At the B3PW91 level, RbCaSbCl6 in P312 shows a calculated minimum vertical band gap of 4.878 eV. At the r²SCAN level, cubic RuSrBa2O6 in Fm-3m, No. 225 shows a bulk modulus of 114 GPa. At the PET-OMAD-S (machine-learned potential) level, rhombohedral Sn2Mg3S3Te2 in R3m, No. 160 shows a VRH shear modulus G of 27.03 GPa, a VRH Young's modulus of 69.55 GPa, a Poisson's ratio (Voigt–Reuss–Hill average) of 0.287, a longitudinal acoustic velocity (polycrystalline average) of 4.352 km s⁻¹, a polycrystalline transverse sound velocity of 2.380 km s⁻¹ and a Debye temperature from elastic constants of 277.7 K. At the SCAN level, tetragonal Na2HCl in P4/mmm, No. 123 shows a formation energy from the elements of -1.13 eV atom⁻¹. According to HSE, monoclinic Hf3NiCoSi4 in Cm, No. 8 has a calculated bandgap energy of 0.00 eV. According to r2SCAN+rVV10+SOC, monoclinic C7H5IO2 in P2_1, No. 4 (under 4.5 GPa) has a volume per atom of 9.7 A^3/atom. Measurements on C7H5IO2 (P21) at ambient pressure find a volume of 11.98 Å³/atom (153 K, diffraction). According to MACE-MPA-0 (machine-learned potential), monoclinic AlB3NP3 in Pm, No. 6 has a volume per atom of 11.7 A^3/atom. According to M05-2X, Pb3Zn4Te7 in Cm has a calculated minimum vertical band gap of 3.541 eV. According to r2SCAN+D3(BJ), monoclinic SbNSe in P2_1/c, No. 14 (+2% biaxial strain parallel to (001), zero out-of-plane strain) has a hole effective mass m_h* harmonically averaged over directions of 0.330 m0. At the HISS level, hexagonal Co2Nb in P6_3/mmc, No. 194 ((0001) in-plane biaxial strain of +0.8%) shows a net magnetic moment μ of 1.54 Bohr magnetons per atom. At the HSE06@PBE level, inverse perovskite LiSrH3 in Pm-3m shows a calculated minimum vertical band gap of 4.048 eV. According to r2SCAN+D4, orthorhombic chlorotrifluoromethane (CClF3) in Cmc2_1, No. 36 (under 4 GPa) has a calculated bandgap energy of 7.51 eV.